Simulation summary

| formula | space group | case | theory | remark | result | measured |
|---|---|---|---|---|---|---|
| zincblende ZnS | F-43m | +2.4% uniaxial deformation along [111] | PBEsol | - | lowest optical phonon frequency at Γ (imaginary shown as negative) 268.6 cm^-1; average high-frequency dielectric constant 6.083; n_avg (long-wavelength limit, mean over directions) 2.466 | unstrained ZnS (F-43m): electronic permittivity = 5.13; unstrained ZnS (cubic, F-43m): refractive index = 2.3 (at 1060 nm, 298 K) |
| ordered W0.5Mo0.5N | P-6m2 | - | PBE | - | volume per atom 10.2 Å³/atom | - |
| Y2Si2O7 | P21/m | - | PBE | - | minimum distance from Y to any other atom 2.216 angstrom | - |
| AlCu | Pm-3m | at a pressure of 2 GPa | PET-OMAD-S (machine-learned potential) | - | volume per atom 12.7 Å³/atom | AlCu (C2/m) at ambient pressure: volume = 14.03 Å³/atom (diffraction) |
| In4NPAs2 | P-42m | at a pressure of 2 GPa | optB88-vdW | doubtful | average DOS within approximately ±0.2 eV of the Fermi level 0.065 states/eV per atom | - |
| Pt3PdGe2Si2 | Pm | -0.8% uniaxial deformation along [001] | r2SCAN | - | average DOS within approximately ±0.2 eV of the Fermi level 0.231 states/eV per atom; strain energy Es 0.523 meV per atom; uniaxial normal stress (compression negative) -1.295 GPa | - |
| HInO2 | Pmn21 | - | PBEsol | - | calculated smallest direct gap 2.024 eV | optical gap = 3.7 eV (at an unstated temperature, by diffuse reflectance, on a powder) |
| SnO2 | - | sheet, at the lattice parameters of PtO2 | PBEsol | - | conduction band minimum below the vacuum level 5.40 eV | - |
| BaSrSnTiO6 | Pmm2 | - | LDA | doubtful | me* 0.65 m_e | - |
| TlBiSe2 | R-3m | - | PET-OMat-S (machine-learned potential) | - | ΔEf -0.45 eV/atom | - |
| TeMoO6 | P4/mmm | - | CHGNet 0.3.0 (machine-learned potential) | without LO-TO splitting | highest phonon wavenumber at q = 0 (without LO–TO splitting) 913 cm^-1 | - |
| CrSe2 | P-3m1 | - | rVV10 | - | average DOS within approximately ±0.2 eV of the Fermi level 0.595 states/eV per atom; average Fermi velocity 3.676 10⁵ m/s; spin polarisation in the vicinity of the Fermi level 66.86 %; largest on-site spin moment 2.417 Bohr magnetons | - |